compound & symmetry & system & method & theoretical energy band gap [eV] & measured \\
\hline
cotunnite-type SrCl$_2$ & - & - & DFT-PBEsol & 5.25 & SrCl2 (Fm-3m): band gap = 7.5 eV (Cl K and L2) \\
HfWC2 & R-3m & - & WC & 0.00 & - \\
argutite (GeO$_2$) & - & -3% biaxial strain in the (001) plane & HSE06@PBE & 3.29 & unstrained GeO2 (rutile, P42/mnm): band gap = 4.68 eV \\
stishovite (SiO2) & P42/mnm & - & DFT (LDA) & 5.35 & optical gap = 8.75 eV (single crystal, 290 K, optical absorption threshold) \\
Ta$_2$O$_5$ (tantalum oxide) & I4/mmm, #139 & - & DFT-PBE & 1.68 & Ta2O5 (phase not stated): band gap = 4.2 eV (300 K) \\
ZrHfCN & P4/mmm, #123 & - & AM05 & 0.00 & - \\
ordered RuGe$_{0.5}$Si$_{0.5}$ & P2$_1$, #4 & - & rev-vdW-DF2 & 0.16 & RuGe0.5Si0.5 (alloy, P213): band gap = 0.2 eV (electrical transport) \\
AlB$_5$As$_6$ & Pm, #6 & - & HSE06@PBE & 1.29 & - \\
LiMg$_2$O$_4$ (lithium magnesium oxide) & Imma, #74 & - & HSE03 & 0.00 & - \\
MgSnN$_2$ (magnesium tin nitride) & R3m, #160 & - & AM05 & 0.00 & MgSnN2 (alloy, Fm-3m): band gap = 2.3 eV \\
1T'-TaTe$_2$ & - & - & DFT (LDA) & 0.00 & band gap = 0 eV (metallic, no gap) \\
BeCd$_4$Zn$_3$S$_8$ (beryllium cadmium zinc sulfide) & Pm, #6 & - & HSE06@PBE & 2.74 & - \\
MgCdBaTeO$_6$ & F$\bar{4}$3m, #216 & - & DFT (r2SCAN) & 0.85 & - \\
HfSi$_3$O$_8$ & C2/m, #12 & - & HSE06@PBE & 5.51 & - \\
PbSnNb$_2$O$_6$ (lead tin niobium oxide) & P4/mmm, #123 & +2.4% biaxial strain in the (100) plane, other dimensions held & DFT-PBE & 0.00 & - \\
B$_3$AlP$_4$ & Cm, #8 & - & HSE06@PBE & 1.24 & - \\
Sn$_2$ZnH$_6$ (tin zinc hydride) & I4/mmm, #139 & - & hybrid DFT (HSE06) & 0.00 & - \\
SnCdGe2N4 & Cm & - & HSE06@PBE & 0.89 & - \\
AgLiNb$_2$O$_6$ (silver lithium niobium oxide) & R3, #146 & on the lattice of NaLiNb2O6 & WC & 1.97 & - \\
tetragonal NaNbO3 & P4/mbm & - & HSE06@PBE & 3.58 & NaNbO3 (Pbcm): band gap = 3.48 eV \\
Sn$_2$ScTaO$_6$ (tin scandium tantalum oxide) & P4/mmm, #123 & - & DFT-PBE & 1.55 & - \\
ordered SrClBr$_{0.5}$I$_{0.5}$ & R3m, #160 & +2.4% biaxial strain in the (0001) plane & DFT-PBE & 4.35 & - \\
ordered In$_{1.5}$Al$_{1.5}$NAs$_2$ & P3m1, #156 & - & DFT-PBEsol & 0.00 & - \\
KLaPt$_2$Sb$_2$ (potassium lanthanum platinum antimonide) & Pmm2, #25 & -1.5% biaxial strain in the (001) plane, other dimensions held & vdW-DF-cx & 0.00 & - \\